Calculated properties

1. Y2CuSi3 in #44: PBEsol resistivity of a square wire of width 8 nm at 300 K 39.0 μΩ-cm
2. Li4H in #166: r²SCAN mean atomic volume 15.2 Å^3/atom
3. thortveitite-type indium germanate: an optimally tuned hybrid (PBE-based, with a spin-orbit correction) calculated difference between the minimum direct gap and the fundamental gap with the optimally tuned hybrid functional 0.01 eV
4. tetragonal CsAgCl2: r2SCAN+rVV10 enthalpy of formation -1.51 eV/atom
5. TiNb2Cd in #216: anisotropic Eliashberg theory in PBEsol anisotropic Eliashberg T_c 5.3 K
6. CaRhH3 in #221: isotropic Eliashberg theory in r2SCAN r2SCAN-based critical temperature within the isotropic Migdal–Eliashberg formalism 0.0 K
7. RaTeI in C2/m: HSE06 calculated lowest direct bandgap 1.63 eV
8. SrHgS2 in #166: r²SCAN calculated Kane energy E_P of the lowest direct interband transition 1.43 eV
9. AcBr2 in P-3m1: the learned potential PET-MAD, at its own relaxed structure and not DFT's MLIP-relaxed volume 38.53 Å^3/atom, formation energy ΔE_f with structures relaxed and evaluated by a machine-learned interatomic potential -1.912 eV/atom, MLIP energy above competing phases (MLIP-relaxed structures) 121 meV per atom
10. Mg4CuTl5 in #83: PBEsol mean atomic volume 23.2 Å^3/atom
11. LuOCl in R-3m, temperature: 300: Boltzmann equation in r2SCAN+rVV10 κ_l,avg (300 K, phonon BTE, r2SCAN) 12.49 W/m·K, mean relative phonon linewidth at 300 K (dispersion-corrected r2SCAN) 1.1 %, fractional contribution of intermode tunnelling to κ_ph at T = 300 K from the phonon Boltzmann equation in r2SCAN 1 %
12. RbSb(PF6)F3 in #160: r²SCAN density 3.01 g/cm³, signed distance to the hull of all other phases (positive above) 41 meV per atom, cohesive energy 4.02 eV/atom
13. Ba3Sc2O6 in #139: the Bethe-Salpeter equation (on r2SCAN's bands) ΔE_ST 8.4 meV, BSE binding energy of the lowest singlet exciton 0.573 eV
14. RhBi2 in #12: r2SCAN+rVV10 enthalpy of formation -0.17 eV/atom
15. CaPtCd2 in #62: r²SCAN calculated band-gap energy 0.00 eV
16. CaPoF6 in #148: r2SCAN+rVV10 bulk modulus K 18 GPa
17. Si2(CN2)N2 in #41: at 0 K, r2SCAN largest clamped electro-optic coefficient 0.50 pm/V, clamped n³r along the optimal direction 2.8 pm/V, maximum ratio of clamped n³r to the dielectric constant in the field direction 0.48 pm/V
18. BaAg2GeS4 in #23: r²SCAN electronic contribution to the dielectric constant 6.04
19. Ni3HgN in Pm-3m: PBEsol, fully quasi-harmonic PBEsol orientation-averaged coefficient of linear thermal expansion α at 300 K in the full quasiharmonic approximation 11.7 ppm/K
20. NaAlSeS in Cc: r²SCAN enthalpy of formation -1.32 eV/atom
21. KHg2 in P6/mmm: r2SCAN+rVV10 density 8.48 g/cm³, cohesive energy 1.07 eV/atom, total density of states (TDOS) at E_F 0.46 per eV per atom; vs expt.: KHg2 (α, KHg2 type, orthorhombic, Imma): density 7.95 g/cm³
22. RaBeO2 in #64: r²SCAN mean atomic volume 14.0 Å^3/atom
23. ScZr2Se3 in #164: r²SCAN enthalpy of formation -1.38 eV/atom
24. HfTaCN in #123: PBEsol phonon-limited electrical resistivity at 300 K in the lowest-resistivity direction 15.00 μΩ-cm, ratio of the largest to the smallest principal resistivity 1.03, resistivity of a square wire of width 8 nm at 300 K 21.1 μΩ-cm
25. Li2Rh3PdBi3 in #193: r2SCAN+rVV10 enthalpy of formation -0.27 eV/atom
26. LiPt in #194: r²SCAN net magnetization 0.00 μB per atom
27. NaN5 (sodium pentazolate) in #38: r²SCAN electronic contribution to the dielectric constant 2.14, lowest optical phonon frequency -110 cm^-1, highest Γ-point phonon frequency including LO–TO splitting 1272 cm^-1
28. TiSnO4 in #35: r²SCAN density 5.65 g/cm³, signed distance to the hull of all other phases (positive above) 24 meV per atom, cohesive energy 5.79 eV/atom
29. Sr2Cd2SbAs2 in #12: r2SCAN+rVV10 calculated lowest direct bandgap 0.21 eV
30. SrTe3 in #113: r2SCAN+rVV10 mean atomic volume 32.7 Å^3/atom
31. Zr5Pb3Se in #193: PBEsol phonon-limited electrical resistivity at 300 K in the lowest-resistivity direction 31.13 μΩ-cm, ratio of the largest to the smallest principal resistivity 2.54, phonon contribution to the electrical resistivity at 77 K (Ziman formula) 8.97 μΩ-cm, phonon-limited TCR at 300 K 0.356 % per K, Drude scattering time τ at 300 K 17.0 fs, plasma frequency (PBEsol) 2.35 eV
32. BiCl3 in Immm: r2SCAN+rVV10 mean atomic volume 29.7 Å^3/atom; vs expt.: BiCl3 (Pna21): volume 27.58 Å³/atom (diffraction)